- tetragonal scheelite BVO (I41/a): DFT-HSE06 volume 12.7 Å3/atom; vs expt.: BiVO4 (Pbcn): volume 13.44 Å³/atom (diffraction)
- Al1 Mo1 V2 (Ama2): r2SCAN+SOC D(E) averaged from about 0.2 eV below to about 0.2 eV above EF 1.168 states/eV per atom
- karrooite (magnesium dititanate): SevenNet-l3i5 (machine-learned potential) E_form -3.00 eV per atom; vs expt.: formation enthalpy -2509.3 kJ/mol (298 K, solution calorimetry)
- KTlZn2F6 (Fm-3m): DFT-r2SCAN calculated VBM–CBM gap 4.75 eV